First-principles data

Compound & Space group & Case & Functional & Result & lab value \\
\hline
In7P5As2 & C2 & C2 order with 48% unlike pairs & r²SCAN & average electron effective mass 0.05 m_0 & - \\
ZrW$_2$ & No. 227 & -1.2% (001) biaxial strain & MACE-MPA-0 (machine-learned potential) & cell volume per atom 18.6 A^3/atom & unstrained ZrW2 (Fd-3m): volume 18.51 Å³/atom (diffraction) \\